Simulation summary

Q: What does r²SCAN+U give for MgMn6(PO4)6 [P1]?
A: The net magnetic moment is 0.70 μB per atom.

Task: estimate the HSE06 result for Cs3Hg2Cl2F5 [I4/mmm].
Answer: theoretical least direct gap 4.03 eV, theoretical band gap with spin-orbit coupling 2.95 eV and theoretical least direct gap with spin-orbit coupling 3.94 eV

Q: What does r2SCAN give for YbRuIrGe2 [I-4m2]?
A: The colour CIELAB (L*) is 73, the colour CIELAB (a*) is 0.00, the colour CIELAB (b*) is 6 and the colour CIELAB (C*) is 6.

Q: What does r2SCAN give for lanthanum lutetium oxide (LaLuO3) [R-3]?
A: The elastic constant (C11) is 235 GPa, the elastic constant (C12) is 127 GPa, the elastic constant (C13) is 88.5 GPa, the elastic constant (C33) is 152 GPa, the elastic constant (C44) is 49.2 GPa and the elastic constant (C14) is 7.0 GPa.

Task: estimate the r2SCAN result for Fe8Si2B3 [Pmmn].
Answer: magnetisation 1.54 T and spin polarisation at Fermi level -39 %

Task: estimate the r2SCAN result for CaAgAu2 intermetallic [Pmmn].
Answer: width of hyperbolic range 0.00 eV and mean interband ε2 from 800 to 2500 nm 37

Task: estimate the r²SCAN+rVV10 result for C12H10Cl2N2O6 [P-1].
Answer: volume 9.6 Å³ per atom
As measured, it has a volume of 9.96 Å³/atom (90 K, diffraction).

Task: estimate the r2SCAN result for Ba3Ag2Zn9 intermetallic [Immm].
Answer: formation energy -0.16 eV per atom

Q: What does r2SCAN give for strontium gallium silicide (Sr6GaSi2) [Immm]?
A: The formation energy is -0.34 eV per atom.

Task: estimate the r²SCAN+rVV10 result for SbP2O6F2 [P-3].
Answer: shear modulus 20.4 GPa, Young's modulus 48.8 GPa, Poisson ratio 0.20, density 3.51 g/cm³, hydrostatic bulk modulus 25.4 GPa and universal anisotropy index 1.5

Task: estimate the r²SCAN shifted to the HSE06 gap result for iron silicide (Fe2Si3) [Pbcn].
Answer: theoretical onset above band gap 0.45 eV, onset of direct absorption at 10 per μm 1.95 eV, direct absorption at 589 nm 24 per μm and efficiency of an ideal solar cell 0.5 μm thick by direct absorption 20.3 %

Q: What does r2SCAN give for In2PuO6 [P42/mnm]?
A: The hole mass (in the ab plane) is 6.4 m_e and the hole mass (along c) is 6.7 m_e.